Simulation summary

- AlGa3O6 [R3]: HSE06@PBE calculated min. direct gap 5.276 eV [experimental value: Al0.5Ga1.5O3 (alloy, monoclinic beta, C2/m): band gap 5.15 eV (film, XPS energy loss onset)]
- Li4NCl [R-3m]: PBE0@PBE calculated min. direct gap 3.782 eV
- Gd2S3-type Y<sub>2</sub>O<sub>3</sub> [Pnma], pressurized to 10 GPa: r2SCAN calculated min. direct gap 3.197 eV [experimental value: Y2O3 (Ia-3) at ambient pressure: band gap 5.6 eV (approximate)]
- C9H8BrNO2 [P-1]: PBEsol calculated min. direct gap 2.081 eV
- Cd<sub>3</sub>Be<sub>2</sub>SSe<sub>4</sub> [I-4m2], +1.5% (001) biaxial strain: GW (G0W0 from PBEsol) calculated min. direct gap 1.869 eV
- Nb<sub>2</sub>GaAlO<sub>8</sub> [Cm], +1% uniaxial deformation along [001]: evGW@r2SCAN calculated min. direct gap 6.643 eV
- Sc2S3 [Fddd], +2.4% biaxial strain in the (001) plane: DD-PBE0 calculated min. direct gap 2.022 eV [experimental value: unstrained Sc2S3 (Fddd): band gap 2.8 eV]
- Mo<sub>4</sub>La<sub>2</sub>O<sub>15</sub> [P2<sub>1</sub>/c], +1% (001) biaxial strain, out-of-plane dimension fixed: PBEsol calculated min. direct gap 3.254 eV
- C<sub>22</sub>H<sub>14</sub>N<sub>2</sub> [P2<sub>1</sub>/c], pressurized to 2 GPa: r2SCAN0 calculated min. direct gap 3.554 eV
- TaScS<sub>4</sub> [P2/m], +1.6% (100) biaxial strain: HISS+SOC calculated min. direct gap 1.317 eV
- C<sub>6</sub>H<sub>12</sub>N<sub>3</sub>OP [R3m], pressurized to 4 GPa: r2SCAN+D3(BJ) calculated min. direct gap 4.571 eV
- RbSeO<sub>2</sub>F [P2<sub>1</sub>/m], +0.8% (001) biaxial strain: HSE03 calculated min. direct gap 4.946 eV
- Sn<sub>4</sub>CdZnSr<sub>4</sub>O<sub>2</sub>S<sub>12</sub> [P-4], in the Sr<sub>4</sub>ZnCdGe<sub>4</sub>O<sub>2</sub>S<sub>12</sub> lattice: HSE06 calculated min. direct gap 3.238 eV, Hill shear modulus 20.76 GPa, aggregate Young's modulus Y (VRH) 55.58 GPa, single-crystal elastic constant C11 86.09 GPa, single-crystal elastic constant C12 48.20 GPa, single-crystal elastic constant C13 37.11 GPa
- CoCaF<sub>5</sub> [C2/m], -2% (001) biaxial strain: HSE06 calculated min. direct gap 4.501 eV, largest on-site spin moment 3.298 μ_B, energy difference ΔE with respect to the unstrained lattice 9.425 meV/atom, mean in-plane stress (negative in compression) -4.930 GPa
- cubic ZrBaO<sub>3</sub> [Pm-3m]: PBEsol+SOC calculated min. direct gap 3.281 eV [experimental value: smallest direct gap 5.3 eV (cubic perovskite, Gamma-Gamma)]
- BeSe2 [Pa-3], at 2 GPa: r2SCAN calculated min. direct gap 1.027 eV
- hexagonal LiO [P63/mmc], +1.5% uniaxial strain along [1-100], other dimensions held: HSE06 calculated min. direct gap 4.633 eV, optical transition energy (median) 12.75 eV, energy difference ΔE with respect to the unstrained lattice 0.739 meV/atom, longitudinal stress in uniaxial tension (+) or compression (−) 2.537 GPa [experimental value: unstrained LiO (P63/mmc): optical gap 3.0 eV (powder, 295 K, UV/Vis diffuse reflectance)]
- NiScLiSi [F-43m]: HSE06 calculated min. direct gap 1.352 eV, Hill shear modulus 83.29 GPa, aggregate Young's modulus Y (VRH) 202.3 GPa, single-crystal elastic constant C11 203.5 GPa, single-crystal elastic constant C12 75.37 GPa, single-crystal elastic constant C44 99.27 GPa
- In5GaAlN7 [R3m]: HSE03 calculated min. direct gap 1.451 eV
- In<sub>5</sub>AuS<sub>4</sub>Se<sub>4</sub> [P-42m]: M06 calculated min. direct gap 1.699 eV
- UNa<sub>2</sub>F<sub>8</sub> [I4/mmm]: HSEsol calculated min. direct gap 4.853 eV
- MoWSSe<sub>3</sub> [Pm], +1.6% uniaxial deformation along [010]: GW (G0W0 from PBE) calculated min. direct gap 1.620 eV
- In<sub>2</sub>CaTe<sub>4</sub> [I422], -4.5% (001) biaxial strain, out-of-plane dimension fixed: HSE06 calculated min. direct gap 1.538 eV, directional harmonic mean hole mass ⟨1/m<sub>h</sub>*⟩⁻¹ 0.397 m₀, energy difference ΔE with respect to the unstrained lattice 28.87 meV/atom, mean in-plane stress (negative in compression) -3.364 GPa
- InLaCa<sub>2</sub>S<sub>4</sub> [P2/m], +1.2% (001) biaxial strain: r2SCAN0 calculated min. direct gap 1.998 eV